First-principles data

Task: estimate the DFT-r2SCAN result for C₂FeN₂Sr₂ (Ibam, orthorhombic).
Answer: net spin moment 0.00 Bohr magnetons per atom

Task: estimate the r2SCAN+U result for MnNiO₆Sc₂ (P2₁/c, monoclinic).
Answer: maximum local magnetic moment 2.65 μ_B, magnetization 0.59 T and magnetic energy difference ΔE = E_other − E_FM (lowest-energy other order) 1 meV per magnetic atom

Measurements on HfMo2 (Fd-3m) find a volume of 17.90 Å³/atom (diffraction).
Task: estimate the DFT-r2SCAN result for HfMo2 (Fd-3m).
Answer: cell volume per atom 17.9 Å^3/atom

Task: estimate the r2SCAN+DMFT at 600 K with a fixed double counting, paramagnetic result for Fe₂GeKN (Cmcm, orthorhombic).
Answer: DMFT spectral gap in the paramagnetic state 0.0 eV, highest DMFT-calculated instantaneous local moment along the quantization axis 2.14 μ_B and DMFT long-time local moment along one axis in the paramagnetic state, maximum over sites 1.18 μ_B

Q: What does AFQMC on the volume (with the RPA's size correction) give for Ag₂Cl₃K (Immm, orthorhombic)?
A: The bulk modulus from auxiliary-field quantum Monte Carlo is 23.7 GPa, the AFQMC atomic volume is 24.81 Å^3/atom and the relative change in cell volume on going from DFT to auxiliary-field QMC is 1.7 %.

Q: What does r2SCAN+rVV10 give for CdGaSbTe (R3m)?
A: The density ρ is 5.72 g cm⁻³, the energy above the lowest-energy combination of other phases is 42 meV atom⁻¹ and the E_coh is 2.73 eV atom⁻¹.

Task: estimate the r2SCAN+U result for MoNiO₆Sr₂ (I4/m, tetragonal).
Answer: calculated min. direct gap 2.58 eV

Task: estimate the DFT-r2SCAN result for Ba3VO6 (P-1).
Answer: compression modulus 57 GPa

In experiments on CaGeMn (P4/nmm), the volume is 21.53 Å³/atom (diffraction).
Q: What does DFT-r2SCAN give for CaGeMn (P4/nmm, tetragonal)?
A: The cell volume per atom is 21.4 Å^3/atom.

Task: estimate the DFT-r2SCAN result for the (211) surface of Mg4Rh7As6 (Im-3m).
Answer: work function φ 4.20 eV

Q: What does spin-polarised G0W0 from HSE06 (with r2SCAN+U's spin-orbit coupling added) give for FeMg₂O₄ (Cmmm, orthorhombic)?
A: The conduction band edge spin splitting (HSE06+G0W0 with SOC) is 0.00 eV, the HSE06+G0W0 band gap with spin-orbit coupling is 3.40 eV and the E(lowest empty d) − E_CBM (G₀W₀/HSE06 + SOC) is 0.00 eV.

Task: estimate the DFT-r2SCAN result for CsS₄Sb₂ (P1̄, triclinic).
Answer: net spin moment 0.00 Bohr magnetons per atom